AM05 run on Al1 Co1 Fe1 [#156], neutral Al_Co (14-fold site), 36-atom cell, chemical potentials of the pure elements (remark: doubtful: it includes the strain energy of another functional's geometry) finished: E_f = 0.26 eV
DFT-HSE06 run on Be1 S3 Se1 Zn3 [#160] finished: theoretical VBM–CBM gap = 3.48 eV
DFT-HSE06 run on MoN [P3m1], Cd substituting for Mo, 1 in 18 finished: substitutional energy = 1.92 eV
DFT-HSE06 run on As5 B1 Ga4 [#160], neutral V_As (site 3 of 5), 70-atom cell, chemical potentials of the pure elements (remark: doubtful: it includes the strain energy of another functional's geometry) finished: E_f = 3.48 eV
PET-OMAD-S (machine-learned potential) run on Au1 C2 Nb4 Zn1 [#187], neutral V_Zn, 32-atom cell, chemical potentials of the pure elements finished: E_f = 2.00 eV
r2SCAN+rVV10 run on Fe3Co5 [P4mm], Mo substituting for Fe (site 1 of 3), 1 in 12 finished: density of states N(E) averaged over approximately EF ± 0.4 eV = 0.700 states/eV per atom, degree of spin polarisation around EF = -52.87 %, total spin moment per cell = 69.53 μ_B, maximum local spin moment = 3.088 μ_B
MACE-MPA-0 (machine-learned potential) run on ScSeS [P21] finished: frequency of the lowest Γ-point optical mode (negative values denote imaginary frequencies) = 55.69 1/cm
DFT-HSE06 run on S4 Si1 Sr2 [#40] finished: theoretical widest band gap in the vicinity of the Fermi level = 4.438 eV, theoretical electronic gap between occupied and empty levels = 4.438 eV [experimental value: S4 Si1 Sr2 (monoclinic P21/m): band gap 4.35 eV (powder, diffuse reflectance)]
DFT-PBEsol run on Ba1 Sb2 Zn2 [#164] finished: density of states N(E) averaged over approximately EF ± 0.2 eV = 0.050 states/eV per atom
HSE12s run on Mg2 Ni1 Si1 [#194] finished: theoretical VBM–CBM gap = 0.00 eV
SCAN run on ordered Ge₀.₂₅Si₀.₇₅ (001) [#59], 21.9 Å layer with hydrogen surface passivation finished: ionization energy = 4.87 eV
DFT-PBEsol run on Sr1 Te3 [#113] finished: effective mass of electrons = 0.17 m₀
r2SCAN+D4+SOC run on BaIn4Ga3 [P4/mmm], neutral In vacancy, 32-atom cell finished: density of states N(E) averaged over approximately EF ± 0.4 eV = 0.302 states/eV per atom
r2SCAN+rVV10 run on Al4 Ni1 Si2 Y2 [#139], neutral V_Y, 36-atom cell, chemical potentials of the pure elements (remark: doubtful: it includes the strain energy of another functional's geometry) finished: E_f = 3.13 eV
r2SCAN+D3(BJ) run on ordered Hf₀.₅Ti₀.₅Te₂ [#10], Lu_Hf, sublattice concentration 1/4 finished: density of states N(E) averaged over approximately EF ± 0.4 eV = 0.278 states/eV per atom
DFT-r2SCAN run on ordered LaP₀.₈Sb₀.₂ (100) [#12], thickness t = 6.2 Å finished: surface energy per unit area = 1.50 J m⁻²
DFT (LDA) run on Ti4MoRh11 [Ama2], far pair finished: density of states N(E) averaged over approximately EF ± 0.4 eV = 0.867 states/eV per atom
DFT-HSE06 run on Y2ScZn [P4mm] (remark: doubtful: it includes the strain energy of another functional's geometry) finished: ΔEf = -0.17 eV per atom
DFT-PBEsol run on LaPt2Ge [Pnma], (100) surface, 7.6 Å film finished: density of states N(E) averaged over approximately EF ± 0.2 eV = 0.671 states/eV per atom
DFT-HSE06 run on Ca1 Ga3 Ru2 [#63], Au_Ru, sublattice concentration 1/8 finished: density of states N(E) averaged over approximately EF ± 0.4 eV = 0.395 states/eV per atom
HISS+SOC run on Ca1 La1 S2 (110) [#123], thickness t = 11.5 Å (remark: doubtful: it includes the strain energy of another functional's geometry) finished: surface energy per unit area = 0.59 J m⁻²
rev-vdW-DF2 run on Ca1 P1 S3 [#12], sheet, 1L nanosheet finished: theoretical direct band gap = 2.567 eV
DFT-HSE06 run on 2H-BaNiO3 [P63/mmc], Sc substituting for Ba, 1 in 6 finished: unit cell dimension a = 5.649 Å, c-axis lattice parameter = 4.852 Å, volumetric strain based on volume per atom = 0.258 %
MS-PBEl run on Ca2 Fe1 O6 Sr1 [#87] finished: maximum local spin moment = 2.328 μ_B
DFT-r2SCAN run on Ga1 Sc1 [#63] finished: density of states N(E) averaged over approximately EF ± 0.2 eV = 0.769 states/eV per atom, ⟨vF⟩ = 3.233 10⁵ m/s
DFT-PBEsol run on CoNi3Al4 [Pmmm] finished: density of states N(E) averaged over approximately EF ± 0.4 eV = 0.510 states/eV per atom
DFT-PBEsol run on ordered CdS₀.₂Te₀.₃Se₀.₅ [#6] finished: atomic volume = 29.2 Å^3/atom
DFT-HSE06 run on cubic double perovskite Sr₂AlNbO₆, Na_Al, sublattice concentration 1/4 finished: substitutional energy = 9.70 eV
HSE06+D3(BJ) run on As1 Cu1 O2 [#2], sheet, 1L nanosheet (remark: doubtful: it includes the strain energy of another functional's geometry) finished: ΔEf = -0.64 eV per atom
DFT-HSE06 run on Ba4SSe3 [R-3m], (11-20) surface, 4.6 Å film finished: theoretical direct band gap = 3.256 eV
DFT-HSE06 run on V2CS [R-3m], neutral V vacancy, 28-atom cell finished: density of states N(E) averaged over approximately EF ± 0.4 eV = 0.338 states/eV per atom
DFT-r2SCAN run on NbWPtAl3 [R3m] finished: atomic volume = 15.1 Å^3/atom